Simulation summary

Q: What does r²SCAN give for LiAuIn4 (space group I4/mcm)?
A: The solar-weighted absorptance of a planar surface is 26 %, the −ε1/ε2 at 300 nm is 1.85, the optical reflectance for 300 nm light is 75 % and the light transmittance τv of a layer of thickness 10 nm under daylight illumination is 15 %.

Q: What does r²SCAN give for K2Ca3Si3O10 (space group C2/c)?
A: The magnetic moment is 0.00 μ_B/atom.

Measurements on GeTe (R3m) find a formation enthalpy of -49.5 kJ/mol (powder, 298 K).
Task: estimate the r2SCAN+rVV10 result for germanium(II) telluride (GeTe) (space group Pnma).
Answer: enthalpy of formation -0.01 eV per atom

Q: What does phonons at Γ and the response to a field (r2SCAN+rVV10) give for PtI2 (space group C2/m) (temperature: 300, carriers: electrons, doping: 19)?
A: The static dielectric constant used in AMSET is 7.0 and the effective polar-optical-phonon (POP) energy is 15 meV.

Experiment gives ZnSiP2 (I-42d) a formation enthalpy of -123.9 kJ/mol, or -0.321 eV/atom.
Q: What does HSE06+D3 give for chalcopyrite-type zinc silicon diphosphide?
A: The enthalpy of formation is -0.38 eV per atom.

Q: What does HSE give for thallous selenite (Tl2SeO3) (space group C2/m)?
A: The calculated energy band gap is 3.43 eV.

Task: estimate the r²SCAN result for LaBeO(BO3) (space group P3).
Answer: enthalpy of formation -3.07 eV per atom

Q: What does r2SCAN+rVV10 give for RbKBr2 (space group Fm-3m)?
A: The enthalpy of formation is -1.96 eV per atom.

Task: estimate the r²SCAN result for Y9Ir7 (space group R-3).
Answer: current spin polarization P (majority minus minority) 0.0 %, minimum plasma frequency over all directions 2.85 eV, free-carrier plasma frequency along the direction where it is highest 2.93 eV, resistivity × mean free path (ρλ) 23.9 10⁻¹⁶ Ω m², ρλ along the best axis 23.7 10⁻¹⁶ Ω m² and worst-axis ρλ product 24.4 10⁻¹⁶ Ω m²

Task: estimate the LDA result for Hf5SbTe4 (space group Amm2).
Answer: crystallographic density Dx 11.37 g/cm3 and total density of states (TDOS) at EF 0.35 per eV per atom

Q: What does r²SCAN give for BaLuTe2 (space group R-3m)?
A: The electrical resistivity of a square nanowire 8 nm wide at 300 K (r2SCAN) is 52.0 micro-ohm cm.

Q: What does PBEsol, for the best-conducting or the mean polarisation give for Ba2PtBi2 (space group Immm) (wavelength: 633, thickness: 10) (remark: above a zero of ε1 at 0.55 eV that is too damped to count)?
A: The lowest plasmon energy ħω_p (highest-conductivity or averaged polarization) is 9.15 eV.

Task: estimate the r²SCAN result for Sr2PdC3 (space group P-3m1).
Answer: maximum zone-center phonon frequency without the nonanalytic correction 1407 cm^-1, minimum optical vibrational frequency 26 cm^-1 and phonon ω_rms 684 cm^-1

Task: estimate the r²SCAN result for CaThB4C4 (space group P4/m).
Answer: electron-phonon resistivity at 300 K 42.5 micro-ohm cm

Q: What does HSE give for NaLi2Zn3P3 (space group Imm2)?
A: The calculated energy band gap is 1.99 eV.

Measurements on AgAuCl4 (C2/c) find a volume of 24.88 Å³/atom (diffraction).
Q: What does optB86b-vdW give for silver tetrachloroaurate (AgAuCl4) (space group C2/c)?
A: The average volume per atom is 24.2 Å3/atom.

Task: estimate the r²SCAN result for ilmenite-type zinc tin trioxide.
Answer: maximum eigenvalue of the hole effective-mass tensor 4.71 m_0, splitting between the top two valence bands at the VBM 0.36 eV, closest approach in energy of the next band to the lowest conduction band in the vicinity of the CBM 3.98 eV and minimum VB1–VB2 splitting over states near the VBM 0.00 eV

Task: estimate the PBEsol, Reuss's bound at 300 K result for Zr5PdBi3 (space group P6_3/mcm).
Answer: BR (300 K, PBEsol) 110.7 GPa

Task: estimate the rev-vdW-DF2 result for silver(I) selenite (Ag2SeO3) (space group P31m).
Answer: magnetic moment 0.00 μ_B/atom

Task: estimate the rev-vdW-DF2 result for Hg3WF6 (space group P-31m).
Answer: maximum on-site magnetic moment 0.14 Bohr magnetons, saturation magnetisation μ_0M_s 0.02 T, absolute DOS spin polarization at EF 83 % and ferromagnetic stabilization energy relative to the lowest competing magnetic order 10 meV per magnetic atom

Q: What does an optimally tuned hybrid (PBE-based) give for ordered Cd0.5Zn0.5GeO3 (space group R3)?
A: The optimally tuned short-range exact-exchange fraction is 24.8 % and the quadratic spread of the Wannier function used to tune the functional is 0.92 Å².

Task: estimate the GGA-PBEsol result for scandium(II) oxide (ScO) (space group Fm-3m).
Answer: electron-phonon resistivity at 300 K 23.4 micro-ohm cm

Q: What does r²SCAN give for platinic oxide (PtO2) (space group Pnma) (temperature: 300)?
A: The κL along the highest-κ direction at 300 K (r2SCAN, BTE) is 269.02 W m-1 K-1, the lattice thermal conductivity along the least conductive direction at 300 K (BTE, r2SCAN) is 48.43 W m-1 K-1, the κph anisotropy ratio (max/min, 300 K, r2SCAN-BTE) is 5.56, the κL (avg., isotopically pure, 300 K, r2SCAN-BTE) is 137.39 W m-1 K-1, the average relative linewidth ⟨Γ/ω⟩ at 300 K from the r2SCAN phonon Boltzmann equation is 0.2 % and the proportion of κL due to wave-like phonon tunnelling at 300 K (Boltzmann equation, r2SCAN) is 0.0 %.

Q: What does Boltzmann transport at a constant relaxation time (r2SCAN's bands fitted to HSE06's, with spin-orbit coupling) give for Y2SiCl2 (space group P-3m1)?
A: The Fermi surface complexity factor at 600 K for a hole concentration of 10²⁰ cm⁻³ is 2.3.

Task: estimate the rev-vdW-DF2 result for MgMoTe2Br2 (space group P3m1).
Answer: average volume per atom 26.2 Å3/atom

Task: estimate the the Bethe-Salpeter equation (on r2SCAN's bands) result for BaSnF4 (space group P4/nmm).
Answer: Eb^BSE (lowest singlet exciton) 0.938 eV, energy separation from S1 to the first bright excitonic state 0.000 meV, total oscillator strength f_tot of the first bright exciton 6.46 per nm³, oscillator strength of the first bright exciton along its strongest polarization direction 9.7 per nm³ and singlet–triplet exchange splitting of the lowest exciton 594.6 meV

Task: estimate the phonons alone in PBEsol, at 300 K result for LuScAu2Ge2 (space group P3m1).
Answer: electron MFP at 300 K 28.5 nm

Q: What does r2SCAN+rVV10 give for TaO2I (space group Cmcm)?
A: The average volume per atom is 19.0 Å3/atom.

Task: estimate the r2SCAN+rVV10 result for ordered K0.5Na0.5AlTe2 (space group I-4).
Answer: enthalpy of formation -0.84 eV per atom

Q: What does r2SCAN+rVV10, for the best-conducting or the mean polarisation give for NaScI3 (space group P6322)?
A: The photon energy for an interband contribution of 1 to the imaginary permittivity (light polarized along the best-conducting direction or polarization-averaged) is 0.37 eV and the lowest plasmon energy ħω_p (highest-conductivity or averaged polarization) is 1.44 eV.

Q: What does r²SCAN give for Li2PdGe2 (space group I4_1/amd)?
A: The enthalpy of formation is -0.43 eV per atom.

Q: What does r2SCAN+rVV10 give for Cs2Ni3P3 (space group P-6m2)?
A: The magnetic moment is 0.00 μ_B/atom.